Simulation summary

Q: What does revPBE give for a sheet of Sn3TeSe5 (remark: doubtful: it includes the strain energy of another functional's geometry)?
A: The mixing enthalpy ΔH_mix with respect to SnTe₂ and SnSe₂ in the same 2D structure is 6.505 meV per atom.

Task: estimate the PBE result for the (101̄1) face of W₆Cr₇ (R3̄m) (thickness t = 4.1 Å) (remark: doubtful).
Answer: electronic DOS in a window of about ±0.2 eV centered on the Fermi energy 1.382 states/eV per atom

Task: estimate the PBEsol result for the (001) face of gold (Au) (thickness t = 10.2 Å).
Answer: vacuum work function 5.17 eV
Experiment gives the (001) surface of Au (Fm-3m) a work function of 5.47 eV (fcc, single crystal, (001) face).

Q: What does r²SCAN give for the (010) face of chromium diantimonide (CrSb₂) (Pnnm) (thickness t = 3.4 Å) (remark: not the ground state)?
A: The vacuum work function is 4.78 eV.

Task: estimate the PBEsol result for a (101̄0) thin film of palladium ditelluride (PdTe₂) (~11 Å thick).
Answer: vacuum work function 4.89 eV

Task: estimate the r2SCAN+D3(BJ) result for a sheet of GaAlO3 (R3m) (1 layer).
Answer: calculated direct band gap 2.706 eV
As measured, GaAlO3 (alloy, R-3c) has a band gap of 6.45 eV (film, XPS energy-loss onset).

Q: What does PBEsol give for cuprite (red copper oxide)?
A: The mean atomic volume is 12.8 Å³/atom.
In experiments on it, the volume is 12.97 Å³/atom (diffraction).

Q: What does PBEsol give for the (112̄0) face of Zn₂SeTe (P3m1) (thickness t = 8.3 Å)?
A: The average nearest-neighbor distance is 2.445 angstrom, the distance between the top and bottom atomic planes of the slab is 6.957 angstrom and the smallest interatomic separation is 2.369 angstrom.

Task: estimate the r2SCAN+rVV10 result for the (11-20) surface of InBP2 (R3m) (3.6 Å film).
Answer: electron affinity (EA) 4.13 eV

Task: estimate the mBJ result for a neutral N vacancy (next to 3 Ge and 1 Si) in SnGe4SiN8 (C2/m) (28-atom cell).
Answer: calculated widest band gap in the vicinity of the Fermi level 0.696 eV and calculated energy gap between occupied and unoccupied states 0.000 eV

Q: What does PBEsol give for the (110) face of HfTiC₂ (P4/mmm) (thickness t = 8.9 Å)?
A: The electronic DOS in a window of about ±0.2 eV centered on the Fermi energy is 0.175 states/eV per atom.

Task: estimate the PBEsol result for a (101̄0) thin film of TiReSi (with a thickness of about 8 Å, orientation given in the ordered crystal's own axes).
Answer: vacuum work function 4.60 eV